Simulation summary

Sr₃SiO₅ in I4/mcm by HSE06+BSE => n at 589 nm including e–h interaction 1.898 [measured: Sr3SiO5 (P4/ncc): refractive index = 1.785 (at 589 nm, least principal value)]
Mg₂GeO₄ in Fddd by HSE06+BSE => n at 589 nm including e–h interaction 1.864 [measured: Mg2GeO4 (Fd-3m): refractive index = 1.769 (powder, at 589 nm, grain immersion in white light)]
Sr₂GeO₄ in I4/mmm, +0.5% biaxial strain in the (001) plane by HSE06+BSE => n at 589 nm including e–h interaction 2.047
Lu2YAlO6 in R-3 by HSE06+BSE => n at 589 nm including e–h interaction 2.071
SrAl₂O₄ in C2, +1.5% biaxial strain in the (010) plane by HSE06+BSE => n at 589 nm including e–h interaction 1.757 [measured: unstrained SrAl2O4 (P21): refractive index = 1.649 (at 589 nm, least principal value)]
AgAuICl in Cm by G0W0+BSE => n at 589 nm including e–h interaction 2.198
alpha-PbO2-type SnO₂ in Pbcn by HSE06+BSE => n at 589 nm including e–h interaction 2.100 [measured: SnO2 (P42/mnm): refractive index = 2 (mean index)]
AlN in R3m, at 7.5 GPa by HSE06+BSE => n at 589 nm including e–h interaction 2.157 [measured: AlN (P63mc) at ambient pressure: refractive index = 2.11 (at 1550 nm, 300 K)]